LDA (VWN) predicts that alpha-Ti (P63/mmc) (+1.6% biaxial strain in the (0001) plane) has a calculated band gap of 0.00 eV. In the lab, unstrained Ti (P63/mmc) shows a band gap of 0 eV (a metal, no gap). GFN1-xTB (tight binding) predicts that SnSi3C2Ge2 (Pm) (+3.6% shear strain between [001] and [010]) (remark: doubtful: it relaxed to a cell whose proportions differ from the given one's by over 8%) has a density of states within about 0.2 eV of the Fermi level of 0.240 states/eV per atom, an energy relative to the unstrained cell of 3.137 meV/atom and a shear stress of 1.731 GPa. WC gives TiVO3 (R-3) ((11-20) plane strained biaxially by -1%) a largest spin moment on one atom of 1.798 μB. PBE0 predicts that alpha-Ge3N4 ((0001) plane strained biaxially by +3%) has a calculated band gap of 3.85 eV.